DFT results

zinc-blende BeTe(110) with a rhombohedral NiS(02-21) overlayer by r2SCAN+rVV10 (remark: this method failed a lab check: work of separation) → interface separation energy 0.721 J m-2
SnInPt4(113) (Amm2, no. 38) by DFT (r2SCAN) → surface formation energy 1.11 J m-2
ZrNBr/HfSeS vdW heterojunction by r2SCAN+rVV10 with HSE06 band edges → CBM of the top layer relative to the bottom layer 0.309 eV
MoNiP (P-62m) by DFT (r2SCAN) → volume 12.1 Å³ per atom; vs experiment: volume 12.24 Å³/atom (diffraction)
grossite CaAl4O7(100) with an olivine-type BeAl2O4(100) overlayer by r2SCAN+rVV10 → interface separation energy 2.04 J m-2, minimum interfacial distance 1.78 Å, interface dipole (ID) 0.995 eV
Fm-3m SrSe(100) on Pnnm FeAs2(101) by r2SCAN+rVV10 → interface separation energy 0.689 J m-2, minimum interfacial distance 2.95 Å, interface dipole (ID) -1.18 eV
tetragonal TeO2(101) with a TiSi2(111) [Fddd] overlayer by r2SCAN+rVV10 → minimum interfacial distance 1.65 Å, interface dipole (ID) -0.0777 eV
BeNi (Pm-3m, no. 221), partner: Al(111) by r2SCAN+rVV10 → W_ad on Al(111) (r²SCAN+rVV10) 4.21 J m-2
YMg2N2 (P-3m1) by vdW-DF-cx → volume 13.1 Å³ per atom
Hf3N2 (Immm, no. 71) by r2SCAN+rVV10 → volume 13.8 Å³ per atom
Nb3MnN3 (Pm-3m, no. 221) by DFT (r2SCAN) → volume 11.7 Å³ per atom
K3CsGe9 (I4mm, no. 107) by DFT (r2SCAN) → formation energy from the elements -0.15 eV atom⁻¹